DFT results

Formula  Space group  Case  Functional  Volume [Å³ per atom]  expt.
Pt3Ag2Au4  Cm  -  r2SCAN+rVV10  16.4  -
Ba7Ca8PbO16  Pm  -  r2SCAN0  17.4  -
Ca2ScTaO6  R3  -  r2SCAN  12.4  -
BeSi4O9  C2  -  HSE06  13.4  -
Pt4In  Cmmm  -  r2SCAN  16.0  -
NaMoAs  P6_3/m  -  r2SCAN+rVV10  23.2  -
SrMgSi  Pnma  -  r2SCAN  25.3  -
LiInS2  Pna21  -  r2SCAN+rVV10  22.5  volume 22.43 Å³/atom (diffraction)
CsSc20S22  Pmm2  -  r2SCAN+rVV10  19.4  -
MnRh4Ga3  Fd-3m  -  r2SCAN  13.6  -
BaBeSi2S6  I4/mcm  -  r2SCAN+rVV10  24.4  -
Sc4Ge7Cl  Cmcm  -  r2SCAN+rVV10  18.4  -
TiBe3  R-3m  -  r2SCAN+rVV10  10.2  -
Li3CuGa4Si8O24  C2  -  HSE06  10.3  -
Ti4Mo2Tc3  P-3m1  -  r2SCAN  15.1  -
Mg12CdZn2TcTe16  I-42m  -  r2SCAN+rVV10  32.8  -
V9Mn8Fe2  R-3m  -  r2SCAN  13.0  -
Ca4Sc7HfZr4AsS23  P1  -  r2SCAN+rVV10  23.3  -
Ga2S3  P-3m1  spin-restricted  r2SCAN+rVV10  20.3  Ga2S3 (Cc): volume 21.34 Å³/atom (294 K, diffraction)
roquesite (CuInS2)  -  -  HSE06  21.5  volume 21.22 Å³/atom (diffraction)
Ca4Pt3  I-43d  -  r2SCAN  23.7  -
Lu2ZnSe4  Pnma  -  r2SCAN+rVV10  25.5  -
TlYO2  R-3m  -  r2SCAN  16.9  -
SrLa2W2ReN9  P3c1  -  r2SCAN  12.9  -